First-principles data

We ran PBE on WZr4C5 (space group R-3m) and found that its formation energy is -0.73 eV per atom.

We ran r2SCAN on stannite Cu2ZnSnSe4 and found that its formation energy is -0.47 eV per atom. Experimentally, Cu2ZnSnSe4 (I-4) has a formation enthalpy of -392 kJ/mol (calorimetry of direct synthesis from the elements).

We ran MACE-MPA-0 (machine-learned potential) on Ba2CuTeO6 (space group I4/mmm) (remark: doubtful: it relaxed to a cell whose proportions differ from the given one's by over 8%) and found that its formation energy is -1.91 eV per atom.

We ran PET-OMat-S+D3(BJ) (machine-learned potential) on rhombohedral In2AlN3 (space group R3, rhombohedral) and found that its formation energy is -0.49 eV per atom.